PdLi4 (#71) by DFT-PBEsol => volume 15.7 Å^3/atom
Nb3PdO8 (#8) by SevenNet-0 (machine-learned potential) => volume 16.3 Å^3/atom
Hg2CdTe3 (#139) by MACE-MPA-0 (machine-learned potential) => volume 29.5 Å^3/atom
TiPtNiGa (F-43m) by DFT (r2SCAN) => volume 14.0 Å^3/atom
MnAl12 (#204), uniaxial strain ε = +1.5% along [111] by DFT (r2SCAN) => volume 15.8 Å^3/atom
half-Heusler VCoGe by DFT (LDA) => volume 13.1 Å^3/atom
Hf2VS2Se4 (P-3m1), +0.8% uniaxial strain along [0001] by r²SCAN+rVV10 => volume 22.9 Å^3/atom
La2TaN3O (Immm) by BEEF-vdW => volume 15.1 Å^3/atom
Ti2Ag3 (#139), pressure: 10 GPa by DFT-PBEsol => volume 15.6 Å^3/atom
α-Sr2VO4, -1% isotropic strain within the (100) plane by MACE-MPA-0 (machine-learned potential) => volume 13.6 Å^3/atom; vs observed: unstrained Sr2VO4 (I4/mmm): volume 13.22 Å³/atom (diffraction)
ordered NbHfS3.5Te0.5 (#6) by rVV10 => volume 22.4 Å^3/atom
Y2CoMnCSi2 (#8) by DFT (r2SCAN) => volume 15.4 Å^3/atom
C15 ZrZn2 (Fd-3m) by mBEEF => volume 16.6 Å^3/atom; vs observed: volume 16.86 Å³/atom (diffraction)
Nb4ZnC2As (P-6m2), -1.5% biaxial strain in the (0001) plane by DFT-PBEsol => volume 13.9 Å^3/atom
CaSb (#194), +3% isotropic strain within the (0001) plane by LAK (remark: doubtful: the k-mesh, or the interpolation on it, may be too coarse) => volume 35.1 Å^3/atom
Lu3O (P63/mcm), -1.6% biaxial strain in the (10-10) plane by hybrid DFT (HSE06) => volume 21.7 Å^3/atom
Sc2TeS (P4/mmm) by r²SCAN-L => volume 21.8 Å^3/atom
ordered CsAl0.5Ga0.5C2O6 (#2) by PET-OMat-S (machine-learned potential) => volume 13.9 Å^3/atom
KAsHf2O6 (Amm2), at 9 GPa by PET-MAD-S 1.6+D3(BJ) (machine-learned potential) => volume 13.1 Å^3/atom
ruthenium (Ru) by GFN1-xTB (tight binding) => volume 14.1 Å^3/atom; vs observed: volume 13.57 Å³/atom (diffraction)
RhPdAs (#129), uniaxial strain ε = +1.6% along [100] by DFT (r2SCAN) => volume 15.6 Å^3/atom
IrIn2 (Fddd), -3% biaxial strain in the (001) plane by DFT-PBEsol => volume 18.9 Å^3/atom
In2Al2Ga2Te5Se (#8) by MACE-MPA-0+D3(BJ) (machine-learned potential) => volume 31.0 Å^3/atom
ordered Sr0.5Ca0.5IrAl3 (#38) by PET-OMat-S (machine-learned potential) => volume 20.4 Å^3/atom
Ni5GaSe2 (#139), -1% isotropic strain within the (001) plane by r²SCAN+rVV10 => volume 14.3 Å^3/atom
spinel nickel germanate, pressure: 5 GPa by DFT-PBEsol => volume 9.6 Å^3/atom
Au2HgSiS2Se2 (Fmm2) by DFT-PBEsol => volume 23.4 Å^3/atom
Tl3AsS3 (#160) by vdW-DF-cx => volume 26.0 Å^3/atom; vs observed: volume 26.41 Å³/atom (diffraction)
Ba2IrO6 (Fm-3m), +4.5% biaxial strain in the (110) plane by DFT-PBEsol => volume 15.4 Å^3/atom
Zr3AlN (#63), uniaxial strain ε = +1% along [010] by DFT (r2SCAN) => volume 17.6 Å^3/atom
LaPdInGa2 (Imm2), +4.5% biaxial strain in the (100) plane by SevenNet-l3i5 (machine-learned potential) => volume 22.5 Å^3/atom
Cd3Be2Se4Te (#160), uniaxial strain ε = +1% along [0001] by DFT-PBEsol => volume 24.6 Å^3/atom